Computed values

compound  symmetry  case  experiment  method  remark  volume [Å³/atom]
NbSn2Se2S4  #12  -1.5% biaxial strain in the (001) plane  -  r2SCAN+D3(BJ)-ATM  -  23.1
C4H6N2O4  #2  at 3 GPa  C4H6N2O4 (P-1) at ambient pressure: volume 9.08 Å³/atom (150 K, diffraction)  rVV10  -  7.9
Cd2Zn3S3Te2  #160  -  -  hybrid DFT (HSE06)  -  25.7
Sn2Zn2TeSSe2  #156  at 6 GPa  -  rev-vdW-DF2  -  24.1
MgMnSi  #129  -  -  rVV10  -  15.6
MgCd2ZnTe4  R3m  R3m order with 20% unlike pairs  -  PET-OMat-S (machine-learned potential)  -  34.2
Sr3SiO  #74  -0.5% biaxial strain in the (100) plane  unstrained Sr3SiO (Pnma): volume 25.54 Å³/atom (diffraction)  DFT (r2SCAN)  -  25.5
Zr3PdNi3Bi4  #6  -  -  DFT (PBEsol)  -  20.2
Ti8CoIr  #11  -  -  DFT (r2SCAN)  -  15.7
MgCoAgIn  P-42m  -  -  DFT (PBEsol)  -  16.1
YbCuGe  #194  -  YbCuGe (P63mc): volume 18.04 Å³/atom (diffraction)  PET-OMat-S (machine-learned potential)  doubtful: it relaxed to a cell whose proportions differ from the given one's by over 8%  18.3
Nb7C2N5  Immm  Immm order with 48% unlike pairs  -  DFT (PBEsol)  -  10.7
TiMo4Ru  #12  -  -  PET-OMat-S (machine-learned potential)  -  15.5
CoPt3  Pm-3m  +0.75% uniaxial strain along [110]  unstrained CoPt3 (Pm-3m): volume 14.06 Å³/atom (diffraction)  DFT (r2SCAN)  -  14.5
F  #87  at 8 GPa  -  rev-vdW-DF2  -  10.9
WPtNi2Al4  #160  +0.75% uniaxial strain along [11-20]  -  DFT (r2SCAN)  -  13.3
Ti2NbSb  #40  -  -  DFT (PBEsol)  -  17.4
Mn2Ir4GaAl  #123  -  -  MACE-MPA-0 (machine-learned potential)  -  14.0
Fe3Pt2PdNi6  #25  at 10 GPa  -  EAM (force field)  -  11.2
In6AlN5Sb2  #160  -  -  DFT (PBEsol)  -  18.7
Eu2H3Cl  #164  +0.8% biaxial strain in the (0001) plane  -  GAM  -  17.8
Ta5C3As2  #166  -  -  hybrid DFT (HSE06)  -  13.3
1T-TiS2  -  -  volume 19.14 Å³/atom (diffraction)  vdW-DF2  -  21.2
Sr2AuSb  Fm-3m  -  -  DFT (r2SCAN)  -  30.7
Ba3Ta2O3S4  #173  -  -  SevenNet-0 (machine-learned potential)  -  24.2
C2HCl5  #62  at 1 GPa  -  r2SCAN+D4  -  19.7
Zr3PtNiZnAl3  #174  -  -  DFT (r2SCAN)  -  17.0
PbSnO3  #12  -  PbSnO3 (Fd-3m): volume 15.39 Å³/atom (diffraction)  rev-vdW-DF2  -  15.7
Rh4Pt  R-3m  -  -  DFT (PBEsol)  -  13.8
NaHg2AlS4  #121  -  -  PET-OMat-S (machine-learned potential)  -  25.0
PbGe3Te4  #160  at 3 GPa  -  BEEF-vdW  -  29.7
C4H6N4O3Se2  #2  at 2 GPa  -  CHGNet 0.3.0+D3(BJ) (machine-learned potential)  -  9.7